DFT results

| formula | symmetry | system | experiment | functional | remark | result |
|---|---|---|---|---|---|---|
| tetragonal InGa2As3 | I-4m2 | (001) in-plane biaxial strain of +2.4%, no out-of-plane cell relaxation | - | PBE+D3(BJ) | - | energy difference ΔE with respect to the unstrained lattice 11.85 meV per atom; half-trace of the in-plane stress tensor (compression negative) 2.981 GPa |
| orthorhombic PbHg2SeTe2 | Imm2 | lattice fixed to that of PbCd2SeTe2 | - | r²SCAN | doubtful | CBM effective mass 0.21 mₑ |
| Si3Ge3N8 | Pm | - | - | WC | doubtful: it includes the strain energy of another functional's geometry | formation energy from the elements -0.62 eV per atom |
| orthorhombic Sr2HfTiO6 | Pmm2 | +0.75% uniaxial strain parallel to [100] | - | PBEsol | - | a 4.041 Å; b-axis length 7.920 Å; c lattice constant 4.050 Å; density ρ 6.375 g/cc; average nearest-neighbor distance ⟨dNN⟩ 2.090 Å; shortest center-to-vertex distance in the Ti coordination polyhedron 1.838 Å |
| wurtzite BP | - | - | BP (F-43m): Poisson's ratio = 0.19, Knoop hardness = 3200 kgf/mm² (100 g load) | r²SCAN | - | C13 19.62 GPa; C33 481.5 GPa; C44 145.3 GPa; Poisson's ratio from the Hill-averaged bulk and shear moduli 0.116; Vickers hardness (empirical model) 26.57 GPa; polycrystalline longitudinal sound velocity 11.66 km/s |
| B2 YRh | Pm-3m | - | - | PBEsol | doubtful | N(E) within ~0.2 eV of EF 0.556 states/eV per atom; Fermi velocity averaged over the Fermi surface 4.817 10⁵ m/s |
| rhombohedral In | R-3m | - | In (I4/mmm): volume = 26.14 Å³/atom (diffraction) | LDA | - | atomic volume 24.9 Å³ per atom |
| AlS | - | 2D slab | - | optB88-vdW | - | lowest zone-center optical phonon frequency (negative if imaginary) 84.98 cm-1 |
| Ir2NiSi6 | Immm | - | - | MACE-MPA-0 (machine-learned potential) | - | lowest zone-center optical phonon frequency (negative if imaginary) 75.86 cm-1 |
| rhombohedral CuGaTi2O6 | R3 | - | - | PBE | doubtful | CBM effective mass 2.94 mₑ |
| tetragonal LaOCl | P4/nmm | lattice fixed to that of YOCl | - | PBE | - | lowest zone-center optical phonon frequency (negative if imaginary) 126.9 cm-1; average electronic part of the relative permittivity 4.623; static refractive index n(0) averaged over directions 2.150; signed birefringence (nε − nω) -0.024 |
| perite PbBiO2Cl | - | +6.75% [010]/[001] shear strain | - | PBE | - | energy difference ΔE with respect to the unstrained lattice 3.042 meV per atom; τ_shear 0.747 GPa |
| Pb3CdTe4 | R-3m | - | - | GFN1-xTB (tight binding) | - | atomic volume 29.8 Å³ per atom |
| hexagonal MoP | P-6m2 | (0001) biaxial strain, ε = -1% | - | PBE | - | lattice strain perpendicular to the (0001) planes 0.638 % |
| tetragonal SrZrO3 | I4/mcm | - | - | r²SCAN | - | computed minimum direct energy gap 4.302 eV |
| monoclinic LiAg2 | P2/m | +1.5% uniaxial strain parallel to [010] | - | LDA | - | N(E) within ~0.2 eV of EF 0.256 states/eV per atom; energy difference ΔE with respect to the unstrained lattice 0.590 meV per atom; applied uniaxial stress (σ > 0 for tension) 0.848 GPa |